{"compound": "PbSnO3", "space_group": "Amm2", "method": "GW (G₀W₀@PBE)", "theoretical smallest valence-to-conduction band gap at the same k-point [eV]": 3.625, "lab value": "PbSnO3 (Fd-3m): band gap 2.8 eV (powder, UV-vis diffuse reflectance)"}